Calculated properties

## TiBiFe2O6 in R3, +4.5% biaxial strain in the (0001) plane
DFT-PBEsol results
net magnetization: 0.00 μB/atom

## Ru3Pb2Se2 in R-3m
DFT-r2SCAN results
net magnetization: 0.28 μB/atom

## CuNiCo in P3m1, -3% uniaxial strain along [1-100]
DFT-PBEsol results
net magnetization: 0.73 μB/atom

## Mn5MgO8 in C2
PBE+U results
net magnetization: 0.36 μB/atom

## Mn3HgS2Te2 in P3m1
DFT-PBEsol results
net magnetization: 1.83 μB/atom

## WTi2VO8 in Pmmm, -1.5% uniaxial strain along [100]
WC results
net magnetization: 0.15 μB/atom

## ZnMnTe2 in Pmmm, +2.25% biaxial strain in the (010) plane, other dimensions held
DFT-PBE results
net magnetization: 0.00 μB/atom

## copper difluoride (CuF2), isolated sheet
DFT-PBE results
net magnetization: 0.33 μB/atom

## VMgPBr in P4/mmm
DFT-r2SCAN results
net magnetization: 0.00 μB/atom

## LiFeCO4 in Pnma
PBE+U results
net magnetization: 0.00 μB/atom

## CoMnB2 in Amm2
WC results
net magnetization: 0.42 μB/atom
experimental value: Co0.5Mn0.5B (alloy, Pnma): saturation moment per atom = 0.4245 μB (VSM)

## PdNi3 in Fm-3m, at 8 GPa
DFT-r2SCAN results
net magnetization: 0.60 μB/atom
experimental value: Ni0.75Pd0.25 (alloy, Fm-3m) at ambient pressure: saturation moment per atom = 0.59 μB